Computed values

compound & symmetry & case & method & remark & result & measured \\
\hline
La$_{2}$CrAlO$_{6}$ & #148 & - & PET-OMat-S (machine-learned potential) & - & bulk modulus 173 GPa & - \\
LiIrIn$_{2}$ & #225 & - & rSCAN & - & density of states within about 0.2 eV of the Fermi energy 0.348 states/eV per atom; Fermi velocity averaged over the Fermi surface 9.399 10⁵ m/s & - \\
TaVNbCN$_{2}$ & #38 & +1.5% isotropic strain within the (010) plane & PBEsol & - & density of states within about 0.4 eV of the Fermi energy 0.297 states/eV per atom; strain energy 8.326 meV atom⁻¹; half-trace of the in-plane stress tensor (compression negative) 8.378 GPa & - \\
B2 WMo & - & -0.75% isotropic strain within the (001) plane & PBE & - & cell volume per atom 15.8 Å³ per atom & - \\
Hf$_{4}$CN$_{2}$ & #119 & -0.8% isotropic strain within the (100) plane & PBEsol & - & density of states within about 0.2 eV of the Fermi energy 0.548 states/eV per atom; strain energy 2.048 meV atom⁻¹; half-trace of the in-plane stress tensor (compression negative) -3.224 GPa & - \\
LaAgTa2O7 & I-4m2 & +2% uniaxial strain along [110] & PBE & - & mean transverse strain ε$_{trans}$ -0.705 % & - \\
fcc palladium & - & - & SevenNet-0 (machine-learned potential) & - & longitudinal acoustic velocity (polycrystalline average) 4.423 km/s; transverse sound velocity v$_{t}$ of the polycrystalline aggregate 1.974 km/s; Debye temperature from elastic constants 266.1 K & longitudinal speed of sound = 4540 m/s (fcc, 293 K), transverse speed of sound = 2.005 km/s (cubic, 0 K), Debye temperature = 274 K (compiled low-temperature limit) \\
C$_{5}$Si$_{9}$ & #160 & - & PBE & doubtful: it includes the strain energy of another functional's geometry & ΔE$_{f}$ 0.12 eV atom⁻¹ & - \\
soda niter (sodium nitrate) & - & -0.75% isotropic strain within the (0001) plane & PBEsol & without LO-TO splitting & highest phonon wavenumber at q = 0 (without LO–TO splitting) 1413 1/cm & NaNO3 (R-3c): highest zone-centre phonon = 1384 cm⁻¹ (powder, film, micro-Raman) \\
CaFCl & #129 & +0.75% isotropic strain within the (001) plane & MACE-MPA-0 (machine-learned potential) & - & strain energy 0.499 meV atom⁻¹; half-trace of the in-plane stress tensor (compression negative) 0.599 GPa & - \\
ScAl2BN4 & Pm & - & PBE & - & ρ 3.331 g/cc; mean nearest-neighbour (NN) spacing 1.752 Å; a-axis length 4.921 Å; unit-cell parameter b 3.130 Å; c lattice constant 5.377 Å; conventional unit-cell parameter β 94.06 ° & - \\
Au2ZnSnS4 & I-42m & - & rev-vdW-DF2 & doubtful: it includes the strain energy of another functional's geometry & ΔE$_{f}$ -0.28 eV atom⁻¹ & - \\
trigonal selenium & - & - & r2SCAN+D3(BJ) & - & conduction-band effective mass 0.21 m_0 & - \\
LiFePO4 & I-4 & no spin & PBEsol+U & - & calculated band gap E$_{g}$ 1.49 eV & - \\
Ti$_{2}$YScO$_{6}$ & #156 & under 1.5 GPa & SevenNet-0 (machine-learned potential) & - & cell volume per atom 11.3 Å³ per atom & - \\
zirconium silicate & #65 & under 12 GPa & rigid-ion Morse (force field) & - & lowest zone-centre optic mode frequency (negative when imaginary) -230.7 1/cm & - \\
PtFe & P-6m2 & - & SCAN & - & calculated band gap E$_{g}$ 0.00 eV & PtFe (P4/mmm): band gap = 0 eV (metallic, no gap) \\
NiOCl & - & 2D sheet, fixed CrOCl cell & PBEsol & - & magnetic moment per atom 0.10 Bohr magnetons per atom & - \\
silver & #166 & under 2 GPa & r2SCAN & - & a-axis length 2.892 Å; c lattice constant 21.18 Å; ρ 10.51 g/cc; mean nearest-neighbour (NN) spacing 2.884 Å; shortest bond length from Ag to its first coordination sphere 2.884 Å; maximum distance from Ag to its first-shell neighbors 2.892 Å & Ag (cubic close-packed, Fm-3m) at ambient pressure: density = 10.5 g/cm³ \\
Cs4MgAs2Cl12 & R-3m & - & SevenNet-0 (machine-learned potential) & - & lowest zone-centre optic mode frequency (negative when imaginary) 22.35 1/cm & - \\
Sn2Zn2Se3Te & Pmmm & - & PET-OMat-S (machine-learned potential) & - & lowest zone-centre optic mode frequency (negative when imaginary) -86.97 1/cm & - \\
CdHgSe$_{2}$ & #156 & - & PBEsol & doubtful & isotropic shear modulus μ (Hill approximation) 13.48 GPa; E$_{VRH}$ 37.20 GPa; elastic stiffness coefficient c$_{11}$ 70.57 GPa; elastic stiffness coefficient c$_{12}$ 46.42 GPa; elastic stiffness coefficient c$_{13}$ 37.02 GPa; elastic stiffness coefficient c$_{33}$ 81.57 GPa & - \\
CsCu$_{2}$Cl$_{3}$ & #63 & - & PBEsol & - & cell volume per atom 24.9 Å³ per atom & volume = 26.35 Å³/atom (diffraction) \\
manganese orthotellurate & #148 & -2% isotropic strain within the (0001) plane & MACE-MPA-0 (machine-learned potential) & not the ground state & cell volume per atom 12.5 Å³ per atom & unstrained Mn3TeO6 (R-3): volume = 12.11 Å³/atom (293 K, diffraction) \\